Calculated properties

| crystal | space group | case | functional | calculated band gap [eV] | experiment |
|---|---|---|---|---|---|
| CdAg2Sn | Fm-3m | - | GGA-PBE | 0.0 | - |
| Ge3SiO8 | C2/m | uniaxial strain ε = -1.6% along [001] | HSE06@PBE | 4.4 | - |
| HfSnSe4 | P2/m | in the HfPtSe4 lattice | LDA | 0.0 | - |
| carborundum | P3m1 | -3% (10-10) biaxial strain | GGA-PBE | 1.5 | unstrained SiC (6H, P63mc): band gap 3.0 eV (UV-Vis-NIR transmission) |
| Hf2TiGeO8 | P2 | +1.5% strain along [001], no Poisson relaxation | r²SCAN | 3.5 | - |
| YScN2 | R-3m | - | LDA | 0.0 | - |
| TiSi3O8 | P3m1 | P3m1 configuration, 50% heteroatomic pairs | HSE | 6.1 | - |
| bcc indium metal | - | - | RPBE | 0.0 | In (I4/mmm): band gap 0 eV (a metal, no gap) |
| wurtzite boron monophosphide | - | - | PBE0@PBE | 2.4 | BP (F-43m): band gap 2.0 eV (300 K) |
| zincblende zinc telluride | - | +1% (001) biaxial strain | HSE06@PBE | 1.8 | unstrained ZnTe (F-43m): band gap 2.26 eV (bulk) |
| PbZnS2 | P-6m2 | - | LDA | 0.4 | - |
| HgZnSe2 | P3m1 | at 3 GPa | HSE | 0.7 | - |
| Sr2TiNbO6 | P4/mmm | +2.4% biaxial strain in the (110) plane | SCAN | 0.0 | - |
| HfTi3O8 | Cmmm | -1.5% (100) biaxial strain | GLLB-SC | 4.0 | - |
| GeSiO4 | Cmmm | +1.2% uniaxial strain along [001] | PBE0@PBE | 5.7 | - |
| Sb4S3Se3 | P2/m | - | HSE06@PBE | 0.5 | Sb4S3Se3 (alloy, Pnma): band gap 1.33 eV (nanostructure, optical absorption) |